First-principles data

crystal & space group & case & experimental value & method & remark & result \\
\hline
CdGa4P4Se & R3m & +0.5% uniaxial strain along [0001] & - & r2SCAN+SOC & - & calculated energy gap 1.59 eV \\
CsRbTe & P4/nmm & -3% biaxial strain in the (001) plane & - & PBEsol+D3(BJ)-ATM & without LO-TO splitting & highest optical phonon frequency at Γ 97 1/cm \\
K3AgCl4 & Cmmm & on the lattice of K3NaCl4 & - & HSE06 hybrid DFT & - & calculated energy gap 4.57 eV \\
Rb2SeCl4IBr & I4mm & - & - & DFT (PBEsol) & - & average volume per atom 30.7 Å³/atom \\
InB4N3P2 & Cm & - & - & r2SCAN meta-GGA & - & average volume per atom 10.4 Å³/atom \\
Ba2La2NaAgS6 & Amm2 & - & - & r2SCAN meta-GGA & - & orientationally averaged effective hole mass (harmonic average) 2.512 m0; highest Γ-point phonon frequency of the simulation cell 309.8 1/cm \\
ScZrTi2As2 & I4mm & - & - & MACE-MPA-0 (machine-learned potential) & - & average volume per atom 17.6 Å³/atom \\
VPtGe & P21/m & +1.5% biaxial strain in the (100) plane & - & r2SCAN meta-GGA & - & DOS near E_F (about ±0.2 eV) 0.525 states/eV per atom; ΔE vs. the undeformed cell 5.197 meV/atom; mean biaxial stress (tension positive) 3.737 GPa \\
BaSrTe2 & R3m & - & - & MACE-MPA-0 (machine-learned potential) & - & lowest ω_opt(Γ) (< 0 if imaginary) 70.72 1/cm \\
In2Ga3As4Sb & R3m & -2% biaxial strain in the (0001) plane & - & GFN1-xTB (tight binding) & - & ΔE vs. the undeformed cell 6.366 meV/atom; mean biaxial stress (tension positive) -2.021 GPa \\
ZrNbCN & P21/m & - & - & optB88-vdW & doubtful: it includes the strain energy of another functional's geometry & formation energy -1.38 eV/atom \\
ZnTlAs3O6 & R3 & - & - & HSE06 hybrid DFT & - & theoretical density 4.845 g/cm^3; mean nearest-neighbour (NN) spacing 1.847 Å; unit-cell parameter a 9.449 Å; lattice constant c 7.853 Å; average distance from the Zn site to its 3 nearest neighbors 1.966 Å \\
anti-NiAs-type NbN & - & +0.5% biaxial strain in the (11-20) plane & unstrained NbN (P63/mmc): volume = 10.55 Å³/atom (diffraction) & DFT (PBEsol) & - & average volume per atom 10.5 Å³/atom \\
In2SnGeBi2 & Pm & - & - & DFT-LDA & doubtful: it includes the strain energy of another functional's geometry & energy of mixing ΔE_mix (reference states: InSnBi and InGeBi, both in space group I4mm) 13.25 meV/atom \\
ScRh3B2 & P6/mmm & +4.5% shear strain between [0001] and [1-100] & - & r2SCAN+SOC & - & DOS near E_F (about ±0.2 eV) 0.392 states/eV per atom; ΔE vs. the undeformed cell 8.955 meV/atom; shear stress 5.060 GPa \\
Ta2IrCo3 & R-3m & - & - & r2SCAN meta-GGA & doubtful: the cells may be in different spin or electronic states, so their differences needn't come from the stated change & lowest ω_opt(Γ) (< 0 if imaginary) 94.05 1/cm \\